| Compound | Space group | Case | Theory | Volume [Å³/atom] | measured |
|---|---|---|---|---|---|
| Y2CoPtB | P4/mmm, #123 | - | DFT-PBEsol | 17.9 | - |
| W3RuCN | C2 | - | PET-OMat-S (machine-learned potential) | 12.4 | - |
| IrPt2Cu | Pmmm, #47 | - | HISS | 14.0 | - |
| KHBr2 | R-3m, #166 | - | DFT-r2SCAN | 36.4 | - |
| InBSb2 | P-4m2, #115 | +1.6% uniaxial strain along [001] | DFT (LDA) | 24.5 | - |
| anti-CdI2-type Ti2O | - | +1% uniaxial strain along [1-100] | DFT-PBEsol | 11.9 | - |
| PdTe2 | P-3m1, #164 | -2.25% uniaxial strain along [0001] | DFT-r2SCAN | 24.8 | unstrained PdTe2 (P-3m1): volume 23.90 Å³/atom (113 K, diffraction) |
| Ni4AuCuSn2 | Amm2, #38 | - | DFT (LDA) | 13.3 | - |
| IrO2 | P4_2/mnm, #136 | +1% uniaxial strain along [110] | DFT (LDA) | 10.5 | unstrained IrO2 (P42/mnm): volume 10.68 Å³/atom (diffraction) |
| Ti4Ta4CrMo | P-1, #2 | -1.2% biaxial strain in the (001) plane | DFT-PBEsol | 16.0 | - |
| YPb2SbO6 | C2/m, #12 | - | DFT (LDA) | 14.1 | YPb2SbO6 (C2/c): volume 14.33 Å³/atom (300 K, diffraction) |
| YCoP2 | I-4m2, #119 | - | DFT (LDA) | 15.7 | - |
| Pt3Cu | P63/mmc | - | EAM (force field) | 14.0 | - |
| Ga4N3As | P3m1, #156 | -1.5% uniaxial strain along [1-100] | PET-MAD-S 1.6 (machine-learned potential) | 13.6 | - |
| LuInC3N6 | R3c | - | DFT (LDA) | 14.2 | - |
| TaNiP | P-6m2, #187 | - | DFT (LDA) | 12.7 | - |